Computed values

1. Rb2GeClBr5 (I4mm), +2.4% biaxial strain in the (001) plane, other dimensions held: PBEsol+D3 conduction-band effective mass 0.49 m_0
2. Zr4Ti2VBi (Amm2): DFT-HSE06 average volume per atom 21 Å3/atom
3. In2Al2PAs3 (Cmmm), at 2 GPa: DFT-r2SCAN calculated band gap 0.0 eV
4. Cr3NbHf2N6 (P3m1): MACE-MPA-0 (machine-learned potential) average volume per atom 10 Å3/atom
5. Mn₃Pt (P4̄m2), +4.5% biaxial strain in the (100) plane: MS-B86bl magnetic moment 0.0 Bohr magnetons per atom
6. tetrabromogermane (C2/c): rev-vdW-DF2 (remark: doubtful) mh* (harmonic average over directions) 3.453 m_0
7. As₂C₆Cl₂S₄ (P2₁/c): HSE06+D3(BJ) (remark: doubtful: it includes the strain energy of another functional's geometry) heat of formation 0.2 eV per atom
8. CuRu₈ (I4/mmm): AM05 density of states within about 0.2 eV of the Fermi energy 0.900 states/eV per atom
9. kyanite (Al₂O₅Si) (P1̄), -2.4% uniaxial strain along [100]: rigid-ion Morse (force field) average volume per atom 9 Å3/atom [measured: unstrained Al2O5Si (P-1): volume 9.17 Å³/atom (298 K, diffraction)]
10. BaLaAlO4 (I4mm): DFT-PBEsol heat of formation -3.2 eV per atom
11. Hf₃O₁₁Sr₄Ti (Pm): DFT-HSE06 (remark: doubtful) calculated band gap 0.6 eV
12. CuAl4MnSe8 (R3m): PET-OMat-S (machine-learned potential) bulk elastic modulus 70 GPa
13. fcc copper: WC average volume per atom 11 Å3/atom [measured: volume 11.49 Å³/atom (180 K, diffraction)]
14. NbNi₂ (Fd3̄m): revTPSS (remark: doubtful: it includes the strain energy of another functional's geometry) heat of formation -0.2 eV per atom
15. elemental bromine (Cmce), at 2 GPa: r2SCAN+D3(BJ) (remark: doubtful) mh* (harmonic average over directions) 1.926 m_0
16. CsSrCaO6Cl (R3): DFT-PBEsol (remark: doubtful) mh* (harmonic average over directions) 4.414 m_0
17. C₃Se₈ (P1̄): r2SCAN+D3(BJ) heat of formation 0.4 eV per atom
18. NaBiTi2O6 (P4mm): PBE0 calculated lowest direct band-gap energy E_dir 4.810 eV [measured: Na0.5Bi0.5TiO3 (alloy, R3c): optical gap 3.03 eV (ceramic, UV-visible)]
19. Cl₂HgNO₃Rb (P6₃/mmc), on the lattice of CsHgNO3Cl2: CAM-B3LYP calculated band gap 8.2 eV
20. CdO₁₀V₄ (Amm2), -0.75% uniaxial strain along [001]: PBEsol+DMFT calculated band gap 0.9 eV
21. calcium monosulfide (P6₃/mmc): HSE12s calculated band gap 3.9 eV [measured: CaS (Fm-3m): band gap 4.43 eV]
22. FeIrPt6 (I4/mmm), +1% biaxial strain in the (001) plane: DFT-PBEsol average volume per atom 15 Å3/atom
23. ordered ScTe₀.₅S₀.₅ (R3̄m): DFT-HSE06 calculated band gap 0.0 eV
24. F₂GeO₃S₂ (P3₁21): rev-vdW-DF2 conduction-band effective mass 0.99 m_0